Computed values

Formula & Symmetry & System & Method & Remark & Computed minimum direct band gap [eV] & measured \\
\hline
GaIn3O6 & #155 & - & DFT (PBEsol) & - & 1.427 & - \\
AsGa4PSb2 & #82 & - & DFT-LDA & - & 0.565 & - \\
HfPtS4 & #10 & (100) in-plane biaxial strain of +2%, no out-of-plane cell relaxation & GW (G₀W₀@PBE) & doubtful: the step to a band edge, which was taken from another method's bands, may not hold here & 1.602 & - \\
InAlP2 & P-4m2 & +0.5% uniaxial strain along [001] & PBE0@PBE & - & 3.192 & Al0.5In0.5P (alloy, F-43m): smallest direct gap = 2.69 eV (film, 5 K) \\